DFT results

MS2 predicts that MgMn4S4Te (I-4m2) has a maximum spin magnetic moment on a single atom of 4.429 μB.

DFT (LDA) gives CoPd5 (Cmmm) (spins parallel) a maximum spin magnetic moment on a single atom of 2.150 μB.

vdW-DF-cx gives C10H24N2NiO6 (C2) (at 2 GPa) a maximum spin magnetic moment on a single atom of 1.565 μB.

DFT-r2SCAN predicts that Na2AuCoO4 (Pm) (at 2 GPa) has a maximum spin magnetic moment on a single atom of 1.591 μB.

DFT-HSE06 gives monoclinic NiWO4 ((010) in-plane biaxial strain of +2%, no out-of-plane cell relaxation) a maximum spin magnetic moment on a single atom of 1.747 μB and a median energy of optical excitations of 7.970 eV. In the lab, NiWO4 (P2/c) shows an ordered moment of 2.25 μB (for Ni, by neutron diffraction, on a single crystal).

DFT-r2SCAN gives KCuGaF6 (C2) a maximum spin magnetic moment on a single atom of 0.782 μB and a median energy of optical excitations of 14.34 eV.

OFR2 gives U3O8 (P-62m) (P-62m before relaxation) a maximum spin magnetic moment on a single atom of 0.720 μB.

r²SCAN+D3(BJ) predicts that orthorhombic CuGeO3 has a maximum spin magnetic moment on a single atom of 0.687 μB.

PBEsol+D4 gives CmS2 (P21/m) (+1.6% strain along [001], no Poisson relaxation) a maximum spin magnetic moment on a single atom of 6.516 μB, a strain energy Es of 2.487 meV/atom and a uniaxial stress (+ tensile, − compressive) of 2.630 GPa.

WC predicts that NbMoRuIr (F-43m) (remark: doubtful: the smearing may have much effect on the result) has a maximum spin magnetic moment on a single atom of 0.000 μB.

DFT-HSE06 predicts that BaFeIrO6 (P312) (at p = 1.5 GPa) (remark: doubtful) has a maximum spin magnetic moment on a single atom of 2.724 μB.

N12 predicts that CaTiF5 (C2/c) has a maximum spin magnetic moment on a single atom of 0.889 μB.

DFT-r2SCAN predicts that NaSr2Fe2N3 (C2/c) (ε_[100] = -1.5%, uniaxial) has a maximum spin magnetic moment on a single atom of 2.717 μB, a strain energy Es of 0.656 meV/atom and a uniaxial stress (+ tensile, − compressive) of -0.819 GPa.

DFT-HSE06 predicts that CsTiSe2 (C2/c) (-3% biaxial strain in the (100) plane) has a maximum spin magnetic moment on a single atom of 0.902 μB, a strain energy Es of 8.264 meV/atom and a ⟨σ∥⟩ (tension positive) of -1.167 GPa.

DFT-HSE06 gives K2H4CoS2O10 (P-1) a maximum spin magnetic moment on a single atom of 2.748 μB and a median energy of optical excitations of 16.97 eV.

DFT-HSE06 gives InNiF6 (R-3) (magnetic moments reversed on every other (10-10) plane) a maximum spin magnetic moment on a single atom of 0.865 μB.

DFT-HSE06 gives MnGeS3 (Cmcm) a maximum spin magnetic moment on a single atom of 4.038 μB.

rev-vdW-DF2 gives SrMnCl4 (P2/m) (spins parallel) a maximum spin magnetic moment on a single atom of 4.444 μB.

DFT-HSE06 predicts that MnBeZn2S4 (I-42m) (with the lattice vectors of MgBeZn2S4) has a maximum spin magnetic moment on a single atom of 4.462 μB and a median energy of optical excitations of 8.053 eV.

DFT-PBEsol gives TbOF (Cmme) (with the lattice vectors of ErOF) a maximum spin magnetic moment on a single atom of 5.819 μB.

PBEsol+SOC predicts that Na2BaMnP2O8 (P-3m1) has a maximum spin magnetic moment on a single atom of 4.496 μB and a highest atom-resolved orbital moment mL in absolute value of 0.000 μB.

DFT-PBEsol predicts that K2PbMnV2O8 (P-3m1) (with the lattice vectors of K2BaMnV2O8) has a maximum spin magnetic moment on a single atom of 4.009 μB.

DFT-HSE06 gives MoTlF6 (R-3) a maximum spin magnetic moment on a single atom of 0.855 μB.

DFT-HSE06 predicts that Ca2V3O8 (C2/m) (+1.5% biaxial strain in the (001) plane, other dimensions held) has a maximum spin magnetic moment on a single atom of 0.854 μB, a strain energy Es of 4.485 meV/atom and a ⟨σ∥⟩ (tension positive) of 3.852 GPa.